{"formula": "ZrRuN2", "sg": "No. 123", "case": "at the lattice parameters of ZrCrN2", "xc": "HSE06", "computed band gap [eV]": 0.0}
{"formula": "Al5InSb6", "sg": "No. 157", "xc": "optB88-vdW", "remark": "doubtful: it includes the strain energy of another functional's geometry", "formation energy [eV/atom]": -0.2}
{"formula": "BaSrZr2O6", "sg": "No. 225", "case": "+0.8% (111) biaxial strain", "xc": "PET-MAD-S 1.6 (machine-learned potential)", "energy relative to the unstrained cell [meV/atom]": 1.669, "mean in-plane stress, positive in tension [GPa]": 2.273}
{"formula": "Ga3AlN2P2", "sg": "No. 8", "case": "uniaxial strain ∥ [010]: -0.8%", "xc": "PET-OMat-S (machine-learned potential)", "volume [Å³/atom]": 16}
{"formula": "Co2AgAl", "sg": "No. 225", "xc": "EAM (force field)", "elastic constant C11 [GPa]": 90.80, "elastic constant C12 [GPa]": 113.8, "elastic constant C44 [GPa]": 60.08}
{"formula": "TiSiC2", "sg": "No. 156", "case": "+1% (0001) biaxial strain", "xc": "LDA", "computed band gap [eV]": 1.1}
{"formula": "WCoGe", "sg": "No. 189", "case": "-2% (10-10) biaxial strain", "xc": "PET-OMat-S (machine-learned potential)", "volume [Å³/atom]": 13}
{"formula": "RuCu3", "sg": "No. 187", "case": "at the lattice parameters of NiCu3", "xc": "PBEsol", "density of states within about 0.2 eV of the Fermi level [states/eV per atom]": 0.707, "mean Fermi velocity [10⁵ m/s]": 4.818}
{"formula": "ZrTiTa2Si2", "sg": "No. 38", "case": "9 GPa", "xc": "SCAN", "density of states within about 0.2 eV of the Fermi level [states/eV per atom]": 0.736}
{"formula": "HfNi6Ge4Si2", "sg": "No. 191", "xc": "PBE", "lattice constant a [Å]": 5.048, "lattice constant c [Å]": 7.722}
{"formula": "LiGaO2", "sg": "Fd-3m", "experiment": "LiGaO2 (Pna21): band gap 5.6 eV (powder, optical band gap)", "xc": "PBEsol", "computed band gap [eV]": 4.0}
{"formula": "KMgScN2", "sg": "No. 115", "xc": "PBE0+D3(BJ)-ATM", "computed smallest direct gap [eV]": 4.192}
{"formula": "LaYO3", "sg": "P-3m1", "xc": "PBEsol", "lattice constant a [Å]": 3.776, "lattice constant c [Å]": 11.82, "density [g/cm³]": 6.272, "mean distance to the nearest neighbour [Å]": 2.333, "shortest distance from O to its first shell of neighbours [Å]": 2.241, "longest distance from O to its first shell of neighbours [Å]": 3.123}
{"formula": "SnBiSbTe4", "case": "atomically thin sheet, strained +1.5% along both in-plane axes", "xc": "HSE06@PBE", "remark": "doubtful: the step to a band edge, which was taken from another method's bands, may not hold here", "computed band gap [eV]": 0.9}
{"formula": "TaIrSi2", "sg": "No. 31", "case": "biaxially strained by +3% in the (001) plane, cell otherwise fixed", "xc": "PBE", "computed band gap [eV]": 0.0}
{"formula": "AgAl5", "sg": "No. 12", "xc": "EAM (force field)", "volume [Å³/atom]": 17}
{"formula": "BaCd2P2", "sg": "No. 164", "case": "biaxially strained by -2.4% in the (0001) plane, cell otherwise fixed", "experiment": "unstrained BaCd2P2 (P-3m1): band gap 1.46 eV (powder, photoluminescence)", "xc": "r²SCAN+D3(BJ)", "computed band gap [eV]": 1.2}
{"formula": "Si5GeP8", "sg": "Pm", "xc": "SevenNet-0 (machine-learned potential)", "volume [Å³/atom]": 21}
{"formula": "wurtzite CdSe", "sg": "No. 186", "case": "biaxially strained by +1.6% in the (11-20) plane, cell otherwise fixed", "xc": "PET-OMAD-S (machine-learned potential)", "remark": "without LO-TO splitting", "highest zone-center phonon frequency [cm-1]": 172}
{"formula": "HfZrCN", "sg": "No. 160", "xc": "PBE", "formation energy [eV/atom]": -1.4}
{"formula": "Sr2MnTl2O6", "sg": "No. 139", "xc": "PBE+U", "lattice constant a [Å]": 3.843, "lattice constant c [Å]": 22.38}
{"formula": "In3Ga2P4As", "sg": "R3m", "case": "at 2 GPa", "xc": "PBEsol", "hole mass (harmonic mean over directions) [m_e]": 0.133}
{"formula": "Sc3InN4", "sg": "P4/mmm", "case": "+2% uniaxial strain along [100]", "xc": "PET-MAD-S 1.6 (machine-learned potential)", "energy relative to the unstrained cell [meV/atom]": 4.923, "uniaxial stress, positive in tension [GPa]": 6.676}
{"formula": "Rb2Te", "sg": "No. 194", "case": "1.5 GPa", "xc": "LDA", "hole mass (harmonic mean over directions) [m_e]": 0.392}
{"formula": "Al2NP", "sg": "P3m1", "xc": "PBEsol", "lowest optical phonon at the zone centre (negative if imaginary) [cm⁻¹]": 145.5}
{"formula": "B2 RuAl", "xc": "CHGNet 0.3.0 (machine-learned potential)", "remark": "without LO-TO splitting", "highest zone-center phonon frequency [cm-1]": 164}
{"formula": "Mo2SiGe3", "sg": "No. 6", "case": "+3% (001) biaxial strain", "xc": "PET-OMat-S (machine-learned potential)", "energy relative to the unstrained cell [meV/atom]": 24.63, "mean in-plane stress, positive in tension [GPa]": 8.043}
{"formula": "paraelectric LiNbO3", "experiment": "LiNbO3 (R3c): smallest direct gap 4.0 eV (single crystal, 298 K, direct transition)", "xc": "r2SCAN", "computed smallest direct gap [eV]": 3.129}
{"formula": "Ga2SbBN4", "sg": "No. 187", "xc": "rev-vdW-DF2", "volume [Å³/atom]": 15}
{"formula": "Si5C4Ge", "sg": "I-4", "case": "+1% biaxial strain in the (001) plane, other dimensions held", "xc": "PBE", "energy relative to the unstrained cell [meV/atom]": 2.951, "mean in-plane stress, positive in tension [GPa]": 3.803}
{"formula": "IrCoAl4", "sg": "No. 65", "case": "+1.5% [100] uniaxial strain, lateral dimensions fixed", "xc": "AM05", "density of states within about 0.2 eV of the Fermi level [states/eV per atom]": 0.428}
{"formula": "ZrSnS4", "case": "atomically thin sheet, strained +0.5% along both in-plane axes", "xc": "WC", "energy relative to the unstrained cell [meV/atom]": 0.383, "mean in-plane stress, positive in tension [N/m]": 0.412}